Computed values

Ca2ZrS2Se2 [I4/mmm]; HSE06; calculated smallest direct gap: 0.894 eV
1T-MnTe2 [P-3m1]; LDA (remark: without LO-TO splitting); highest zone-center phonon: 255 cm⁻¹; vs lab value: MnTe2 (Pa-3): highest zone-centre phonon 183 cm⁻¹ (single crystal, polarised Raman scattering)
ZrMnIr [Imma], (001)-plane biaxial strain: +1.5%; GGA-PBEsol; longest distance from Ir to its first shell of neighbours: 3.001 Å; strain normal to the (001) plane: -1.316 %
WGe2 [Fddd]; r²SCAN; calculated band gap: 0.00 eV
HgZn3S3Te [R3m], +1.6% biaxial strain in the (0001) plane; r²SCAN; energy relative to the unstrained cell: 3.945 meV/atom; mean in-plane stress, positive in tension: 1.733 GPa
Fe3IrN [Pm-3m]; GGA-PBEsol; magnetic moment: 1.44 μB per atom
PtPd2Ga [Fmmm]; TM; density of states within about 0.4 eV of the Fermi level: 0.592 states/eV per atom
Cd3SnSe3Te [Amm2], same cell size and shape as Pb3SnSe3Te; GGA-PBEsol; density of states within about 0.2 eV of the Fermi level: 0.131 states/eV per atom
ZnSb2 [P-3m1], on the lattice of CdSb2; LDA; density of states within about 0.2 eV of the Fermi level: 0.411 states/eV per atom; mean Fermi velocity: 8.459 10⁵ m/s
Ag6HgGa [P4/mmm]; r2SCAN+SOC; density of states within about 0.2 eV of the Fermi level: 0.307 states/eV per atom
Co4Ni [Immm], (100)-plane biaxial strain: -1%; PET-OMat-S (machine-learned potential); volume: 10.7 Å³ per atom
ScGe2SbTe5 [P3m1], P = 1 GPa; HSE06; calculated smallest direct gap: 0.604 eV; hole mass (harmonic mean over directions): 0.115 m_e
VPtSSe3 [P3m1], same cell size and shape as TaPtSSe3; r²SCAN; density of states within about 0.2 eV of the Fermi level: 0.439 states/eV per atom; spin polarisation near the Fermi level: 62.59 %; largest spin moment on one atom: 1.411 μB
CuNbO3 [C2/m]; r²SCAN; volume: 13.7 Å³ per atom; vs lab value: volume 13.54 Å³/atom (diffraction)
Cs3YF6 [Fm-3m]; mTASK; electron effective mass: 0.88 electron masses
FeRh2Al [P4/mmm], 120° spin spiral; LDA; magnetic moment: 0.00 μB per atom